First-principles data

We ran PBEsol on 2H-copper aluminum oxide [P6₃/mmc] (-3% [11̄00] uniaxial strain) and found that its volume per atom is 9.7 Å3/atom. As measured, unstrained CuAlO2 (P63/mmc) has a volume of 9.99 Å³/atom (diffraction).
We ran PET-OMat-S (machine-learned potential) on MnAu₂ [I4/mmm] (remark: without LO-TO splitting) and found that its ω_max(Γ) is 170 cm⁻¹.
We ran LDA on HfLiZn [P6̄m2] and found that its density of states within about 0.2 eV of the Fermi energy is 0.599 states/eV per atom and its Fermi velocity averaged over the Fermi surface is 3.391 10⁵ m/s.
When C40 CrSi2 [P6222] (-3% biaxial strain in the (0001) plane) is calculated with LDA, the theoretical bandgap energy is 0.44 eV. In the lab, unstrained CrSi2 (C40, P6222) shows a band gap of 0.35 eV (single crystal).
We ran BEEF-vdW on Cd₃SnTe₄ [R3̄m] and found that its density of states within about 0.2 eV of the Fermi energy is 0.174 states/eV per atom.
We ran SOGGA on In4N3As [P3m1] (-3.6% uniaxial strain along [0001], other dimensions held) and found that its strain energy is 13.94 meV per atom and its σ (uniaxial, tension positive) is -6.799 GPa.
We ran PBEsol on ordered Cd₀.₅Zn₀.₅S₀.₇₅Te₀.₂₅ [P3m1] and found that its incompressibility is 58 GPa.
When PtCu [Pmmn] (fixed PtPd cell) is calculated with r2SCAN, the average nearest-neighbour interatomic distance is 2.710 Å and the ⟨d⟩ from the Cu site to its 12 NNs is 2.764 Å.
We ran TPSS on GaBr₂I [P6₃/mmc] (-0.5% biaxial strain parallel to (112̄0)) and found that its theoretical direct band gap is 1.362 eV.
When PtSi₂ [Pnnm] is calculated with r2SCAN, the density of states within about 0.2 eV of the Fermi energy is 0.312 states/eV per atom, the isotropically averaged Drude plasma energy is 4.047 eV and the directionally averaged resistivity–mean free path product is 17.89 10⁻¹⁶ Ω m².
We ran N12 on Sr₂MgNSb [P4/mmm] and found that its volume per atom is 23.4 Å3/atom.
When Li₂SrSnTe₂Se₂ [Fmm2] is calculated with HSE06, the theoretical direct band gap is 1.738 eV.
When Sn₂Pb₃S₂Te₃ [Cm] is calculated with BEEF-vdW, the volume per atom is 32.6 Å3/atom.
We ran PBEsol on Zr₃NiPdCuAl₃ [P6̄] and found that its theoretical bandgap energy is 0.00 eV.
We ran r2SCAN on MoSnS₃Se [C2/m] and found that its volume per atom is 23.1 Å3/atom.
When Sc3ZnC [Pm-3m] is calculated with HSE06, the density of states within about 0.2 eV of the Fermi energy is 0.884 states/eV per atom.
When W8Al3C [P422] is calculated with rev-vdW-DF2 (remark: doubtful: it includes the strain energy of another functional's geometry), the enthalpy of formation is 0.29 eV per atom.
We ran PBE0+SOC on Lu3ScS4F4 [I4mm] and found that its Voigt–Reuss–Hill shear modulus is 54.90 GPa, its VRH Young's modulus is 142.7 GPa, its Γ-point frequency of the computational cell's topmost phonon branch is 403.5 cm⁻¹, its mixing enthalpy with respect to P4/nmm ScSF and P4/nmm LuSF is 10.78 meV per atom, its VRH Poisson's ratio is 0.299 and its longitudinal wave velocity of the polycrystalline aggregate is 5.184 km/s.
We ran LDA on Cs₂RbMg₃H₉ [R3̄m] and found that its electron band mass is 0.36 m0.
We ran LDA on InGa3Te2S2 [P3m1] (+2.25% shear strain between [1-100] and [11-20]) and found that its strain energy is 1.016 meV per atom and its shear stress is 0.570 GPa.
When Ta₂V₃ [Fmmm] is calculated with r2SCAN-L, the volume per atom is 15.4 Å3/atom.
We ran HSE06 on Hf₃Ti₂In [Cmmm] (under an applied pressure of 1.5 GPa) and found that its density of states within about 0.2 eV of the Fermi energy is 0.755 states/eV per atom.
We ran PBEsol on KHCl₂ [I4/mcm] and found that its C33 is 21.36 GPa, its C44 is 6.28 GPa, its VRH Poisson's ratio is 0.267, its longitudinal wave velocity of the polycrystalline aggregate is 3.655 km/s, its shear sound speed (polycrystalline) is 2.059 km/s and its ΘD (elastic) is 239.5 K.
When Zr₂CAs [P6₃/mmc] is calculated with r2SCAN, the volume per atom is 16.5 Å3/atom.